We ran MS-PBEl on ordered Na₀.₅Li₀.₅Ag₂Cl₃ (space group Cmmm, orthorhombic) and found that its atomic volume is 22.0 Å³ per atom.
We ran DFT-PBEsol on antifluorite lithium sulfide and found that its atomic volume is 15.1 Å³ per atom. Measurements on it find a volume of 15.62 Å³/atom (diffraction).